ordered Sn$_{0.3125}$Ge$_{0.0625}$Si$_{0.625}$ (space group P2), -1% isotropic strain within the (100) plane / PET-MAD-S 1.6 (machine-learned potential) / average volume per atom 24 Å3/atom
AuInSbCl (space group Pmn2$_1$) / PBE+D3(BJ) / average volume per atom 24 Å3/atom
ScCu$_2$GaO$_4$ (space group P$\bar{3}$m1) / MACE-MPA-0 (machine-learned potential) / average volume per atom 12 Å3/atom
In$_2$Al$_3$PAs$_4$ (space group Cm) / GGA-PBE / average volume per atom 25 Å3/atom
O3-type NaCoO$_2$ / DFT-LDA / average volume per atom 9 Å3/atom
Ni$_4$AgCuIn$_2$ (space group Pm) / GGA-PBEsol / average volume per atom 13 Å3/atom
Cu3AsS4 (space group Pmn21), +0.8% biaxial strain in the (001) plane / PET-MAD-S 1.6 (machine-learned potential) / average volume per atom 18 Å3/atom [experiment: unstrained Cu3AsS4 (Pmn21): volume 18.27 Å³/atom (diffraction)]
Ge$_2$BiSbTe$_5$ (space group P1) / MACE-MPA-0 (machine-learned potential) / average volume per atom 33 Å3/atom